Computed values

* CaO₆PtW [#149]: r²SCAN lowest q = 0 optical phonon frequency ν_opt (minus sign if imaginary) 103.5 cm^-1, mean electronic dielectric constant ε_∞ 5.034, long-wavelength refractive index n_∞ averaged over polarisation directions 2.244, birefringence Δn (n_e − n_o) -0.580
* Ga₆MgZn [#123]: GGA-PBEsol near-Fermi-level density of states (DOS, window half-width ≈ 0.2 eV) 0.353 states/eV per atom, VRH shear modulus G 5.77 GPa, modulus of elasticity (Hill average) 16.78 GPa, elastic constant C11 76.67 GPa, elastic constant C12 57.22 GPa, elastic constant C13 50.38 GPa
* AlAs₄BIn₂ [#38], pressure: 4 GPa: PET-OMAD-S (machine-learned potential) (remark: without LO-TO splitting) ω_max(Γ) 566 cm^-1
* AlCaGaS₂Se₂ [#4]: r²SCAN static dielectric constant ε_0 9.4
* KLuS₂ [#164]: CAM-B3LYP cell volume per atom 25.5 Å^3/atom [lab value: KLuS2 (R-3m): volume 24.61 Å³/atom (301 K, diffraction)]
* BaCu₃O₄ [#65], biaxially strained by +3% in the (010) plane: GGA-PBEsol computed bandgap energy 0.00 eV
* Au₂Cu [#139]: r²SCAN cell volume per atom 15.6 Å^3/atom
* ZnGaSn [Fmmm]: GGA-PBEsol near-Fermi-level density of states (DOS, window half-width ≈ 0.2 eV) 0.380 states/eV per atom, free-carrier plasma energy averaged over all directions 9.229 eV, orientation-averaged ρλ product 7.759 10⁻¹⁶ Ω m²